Task: estimate the DFT-PBEsol result for a film, in (100) orientation, of NiRb₃O₂ (about 9 Å thick).
Answer: highest spin magnetic moment among all atomic sites 0.854 μ_B

Q: What does r2SCAN+D3(BJ)-ATM give for Cu₂SrB₂O₆ [I4/mcm, tetragonal] (remark: not the ground state)?
A: The highest spin magnetic moment among all atomic sites is 0.671 μ_B.

Q: What does r2SCAN+rVV10 give for a Mn-on-Ti substitution (Mn_Ti) in Al₂CuPtTi₂ [P6̄m2, hexagonal] (1 in 16)?
A: The highest spin magnetic moment among all atomic sites is 3.895 μ_B.

Task: estimate the DFT-PBEsol result for ReCoSr₂O₆ [P2₁/c, monoclinic] (remark: not the ground state).
Answer: highest spin magnetic moment among all atomic sites 2.252 μ_B

Q: What does r2SCAN+rVV10 give for the (100) BiMnS₂Br surface [C2/m, monoclinic] (12.5 Å film) (remark: not the ground state)?
A: The highest spin magnetic moment among all atomic sites is 4.514 μ_B.

Task: estimate the DFT-PBEsol result for hexagonal perovskite cesium trichlorovanadate(II) (remark: not the ground state).
Answer: highest spin magnetic moment among all atomic sites 2.009 μ_B
Experimentally, it has an ordered moment of 1.9 μB (CsNiCl3 type, single crystal, for V, extrapolated to 0 K).

Q: What does DFT-r2SCAN give for MnPbMg₂O₆ [R3, rhombohedral]?
A: The highest spin magnetic moment among all atomic sites is 2.656 μ_B.

Q: What does SOGGA give for ferrous tantalate [C2/m, monoclinic]?
A: The highest spin magnetic moment among all atomic sites is 3.570 μ_B.
Measurements on FeTa2O6 (P42/mnm) find an ordered moment of 4.08 μB (for Fe).

Q: What does DFT-r2SCAN give for the (10-10) surface of KGdTe2 [R-3m] (7.7 Å film)?
A: The highest spin magnetic moment among all atomic sites is 7.079 μ_B.

Q: What does DFT-PBEsol give for the (110) Ni₂Co₂GeSi₃ surface [Fmm2, orthorhombic] (6.6 Å film) (remark: doubtful)?
A: The highest spin magnetic moment among all atomic sites is 0.320 μ_B.

Task: estimate the DFT-r2SCAN result for the neutral Cs self-interstitial (Csᵢ) in LiCsTeCl₆ [P312, trigonal] (27-atom cell).
Answer: highest spin magnetic moment among all atomic sites 0.142 μ_B

Q: What does MS1 give for the (010) Cr₂Ag₂SiS₆ surface [C2/m, monoclinic] (15.4 Å film) (remark: not the ground state)?
A: The highest spin magnetic moment among all atomic sites is 2.937 μ_B.

Task: estimate the DFT-r2SCAN result for a Si-on-vanadium substitution (Si_V) in mcbirneyite (copper(II) orthovanadate) (1 in 4).
Answer: highest spin magnetic moment among all atomic sites 0.695 μ_B

Q: What does r2SCAN+rVV10 give for GeCu2O4 [C2/c]?
A: The highest spin magnetic moment among all atomic sites is 0.691 μ_B.
As measured, GeCu2O4 (I41/amd) has an ordered moment of 0.89 μB (for Cu, roughly, at 2 K, by neutron diffraction, on a powder).

Q: What does DFT-r2SCAN give for VNaCs₂I₆ [P3̄m1, trigonal]?
A: The highest spin magnetic moment among all atomic sites is 2.128 μ_B.

Q: What does r2SCAN+rVV10 give for FeSnMgF₆ [C2, monoclinic]?
A: The highest spin magnetic moment among all atomic sites is 3.527 μ_B.

Task: estimate the MS-PBEl result for Bi12S23I [Cm].
Answer: highest spin magnetic moment among all atomic sites 0.363 μ_B

Q: What does TASK give for the (101̄0) CrLiRb₂I₆ surface [P3̄m1, trigonal] (20.5 Å film)?
A: The highest spin magnetic moment among all atomic sites is 3.530 μ_B.

Task: estimate the HISS result for the (112̄0) lanthanum iron oxide surface [R3̄c, rhombohedral] (5.4 Å film).
Answer: highest spin magnetic moment among all atomic sites 4.031 μ_B

Task: estimate the DFT-HSE06 result for a Bi-on-Sn substitution (Bi_Sn) in Sn₂HgSr₄ [R3̄m, rhombohedral] (1 in 8).
Answer: highest spin magnetic moment among all atomic sites 0.055 μ_B

Task: estimate the DFT-PBEsol result for Ta substituting for Mo in wolframite-type NiMoO4 [P2/c] (1 in 4).
Answer: highest spin magnetic moment among all atomic sites 1.345 μ_B

Task: estimate the DFT-r2SCAN result for the (100) MnMgRbCl₆ surface [C2, monoclinic] (13.0 Å film).
Answer: highest spin magnetic moment among all atomic sites 3.763 μ_B

Task: estimate the DFT-HSE06 result for In₂AgMnSe₃S [Cm, monoclinic].
Answer: highest spin magnetic moment among all atomic sites 4.360 μ_B

Task: estimate the r2SCAN+rVV10 result for the (010) surface of SrNiF4 [Cmc21] (14.3 Å film) (remark: not the ground state).
Answer: highest spin magnetic moment among all atomic sites 1.760 μ_B

Task: estimate the TASK result for a neutral vacant Mg site (Va_Mg) (4-fold site) in Sn₂CdMg₃O₈ [C2/m, monoclinic] (28-atom cell).
Answer: highest spin magnetic moment among all atomic sites 0.413 μ_B

Q: What does DFT-HSE06 give for Cu₃Mn₄CeO₁₂ [Im3̄, cubic] (remark: doubtful)?
A: The highest spin magnetic moment among all atomic sites is 3.414 μ_B.

Task: estimate the DFT (LDA) result for the (100) Cu₄Ag₂Ni surface [I4mm, tetragonal] (4.1 Å film).
Answer: highest spin magnetic moment among all atomic sites 0.567 μ_B

Task: estimate the DFT-r2SCAN result for TlCrO2Cl2 [Pmm2].
Answer: highest spin magnetic moment among all atomic sites 2.915 μ_B

Task: estimate the WC result for the (100) MnCu₂SiS₄ surface [I4̄2m, tetragonal] (10.6 Å film).
Answer: highest spin magnetic moment among all atomic sites 3.985 μ_B

Task: estimate the DFT-PBEsol result for a freestanding sheet of CoAuF₆ [P1̄, triclinic] (1 layer).
Answer: highest spin magnetic moment among all atomic sites 3.091 μ_B

Q: What does DFT-PBEsol give for In substituting for V in NbVO5 [Pnma] (1 in 4)?
A: The highest spin magnetic moment among all atomic sites is 0.234 μ_B.

Q: What does DFT-PBEsol give for BaH₂Cu₃V₂O₁₀ [C2/m, monoclinic] (remark: not the ground state)?
A: The highest spin magnetic moment among all atomic sites is 0.628 μ_B.